Computed values

As measured, C14H12N2O4 (P-1) has a volume of 9.71 Å³/atom (173 K, diffraction). At the r²SCAN+D3(BJ) level, triclinic C14H12N2O4 [No. 2] shows a volume per atom of 9.2 Å^3/atom.

According to MACE-MPA-0 (machine-learned potential), tetragonal MoFeIr2 [No. 123] (uniaxially strained by -2.4% along [001]) has a volume per atom of 13.8 Å^3/atom.

At the rVV10 level, monoclinic C4H10 [No. 14] (pressurized to 2 GPa) shows a volume per atom of 6.6 Å^3/atom.

According to r2SCAN, orthorhombic Hf2AlSi2 [No. 71] has a volume per atom of 16.5 Å^3/atom.

Experiment gives unstrained ZrPtSi (Pnma) a volume of 16.17 Å³/atom (295 K, diffraction). According to r2SCAN, orthorhombic ZrPtSi [No. 62] (uniaxially strained by +1% along [001]) has a volume per atom of 16.4 Å^3/atom.

According to LDA, monoclinic MgHgS2 [No. 8] has a volume per atom of 23.4 Å^3/atom.

At the PBEsol level, orthorhombic La2YMn4Sn4 [No. 71] (remark: not the ground state) shows a volume per atom of 22.1 Å^3/atom.

At the MEAM (force field) level, monoclinic Pt5Cu7 [No. 8] (biaxial ε_∥ = +3%, (001) plane) shows a volume per atom of 13.5 Å^3/atom.

Experiment gives NpOI (P4/nmm) a volume of 25.14 Å³/atom (diffraction). According to r²SCAN+D3(BJ), NpOI [P4/nmm] has a volume per atom of 24.7 Å^3/atom.

At the r²SCAN+D3(BJ) level, tetragonal Bi3Se3O2 [No. 139] (pressurized to 6 GPa) shows a volume per atom of 20.9 Å^3/atom.

At the HSE06 level, tetragonal Ca5Cd4Al [No. 123] shows a volume per atom of 28.2 Å^3/atom.

According to PET-OMat-S (machine-learned potential), orthorhombic La2Cd6SiGe [No. 38] has a volume per atom of 24.3 Å^3/atom.

Experimentally, InAs (F-43m) has a volume of 27.79 Å³/atom (diffraction). At the GFN1-xTB (tight binding) level, orthorhombic InAs [No. 63] (remark: doubtful: it relaxed to a cell whose proportions differ from the given one's by over 8%) shows a volume per atom of 18.5 Å^3/atom.

According to PBEsol, Mg4Pd2GaAl [P-6m2] has a volume per atom of 17.8 Å^3/atom.

At the PBEsol level, monoclinic NiBiF5 [No. 15] (spin-parallel state) shows a volume per atom of 15.0 Å^3/atom.

At the HSE06+D3(BJ) level, trigonal Ag8CuSn3 [No. 156] shows a volume per atom of 18.3 Å^3/atom.

At the HISS level, orthorhombic TiMo6Cr [No. 65] shows a volume per atom of 14.8 Å^3/atom.

According to r2SCAN, InSnBi [Pnma] (+0.5% biaxial strain in the (010) plane) has a volume per atom of 29.6 Å^3/atom.

According to SevenNet-0+D3(BJ) (machine-learned potential), trigonal Ce2HfO6 [No. 164] (uniaxially strained by -2% along [0001]) has a volume per atom of 12.4 Å^3/atom.

At the PET-OMat-S (machine-learned potential) level, Pd2AuSn [P4/mmm] shows a volume per atom of 17.3 Å^3/atom.

At the PBEsol+D3(BJ) level, tetragonal CdZn4S2Se3 [No. 119] shows a volume per atom of 22.0 Å^3/atom.

According to r2SCAN, trigonal Ca3Ga3Si2SbO14 [No. 150] (biaxial ε_∥ = -1.5%, (0001) plane) has a volume per atom of 12.2 Å^3/atom.

Measurements on Sb2VO5 (C2/c) find a volume of 14.76 Å³/atom (diffraction). According to PBEsol, stibivanite (Sb2VO5) [C2/c] (spins alternating (001) planes) has a volume per atom of 14.5 Å^3/atom.

According to r²SCAN+D3(BJ)-ATM, monoclinic Sr2GaP2O8F2 [No. 14] (biaxial ε_∥ = +1.5%, (001) plane) has a volume per atom of 12.9 Å^3/atom.

According to optB88-vdW, hexagonal AuSi [No. 194] has a volume per atom of 18.6 Å^3/atom.

At the PBEsol level, trigonal Mn2Ga3 [No. 164] (biaxial ε_∥ = -2.4%, (0001) plane) shows a volume per atom of 13.7 Å^3/atom.

At the AM05 level, orthorhombic ZrCoSi [No. 62] (biaxial ε_∥ = +2.4%, (010) plane) shows a volume per atom of 14.7 Å^3/atom.

According to HSE06, tetragonal CoPt4Fe3 [No. 139] (remark: not the ground state; doubtful: the cells may be in different spin or electronic states, so their differences needn't come from the stated change) has a volume per atom of 14.2 Å^3/atom.

In experiments on unstrained LiNbO2 (P63/mmc), the volume is 9.66 Å³/atom (diffraction). At the PBEsol level, hexagonal LiNbO2 [No. 194] (uniaxially strained by -1.5% along [1-100]) shows a volume per atom of 9.3 Å^3/atom.

According to r²SCAN+D3(BJ)-ATM, orthorhombic C2H6IN [No. 61] has a volume per atom of 12.5 Å^3/atom.

At the PBEsol+D3(BJ) level, Ba2CdSeO6 [Fm-3m] shows a volume per atom of 13.3 Å^3/atom.

In the lab, Ba2ZnBi2 (Ibam) shows a volume of 36.96 Å³/atom (200 K, diffraction). At the HSE06 level, orthorhombic Ba2ZnBi2 [No. 72] shows a volume per atom of 38.0 Å^3/atom.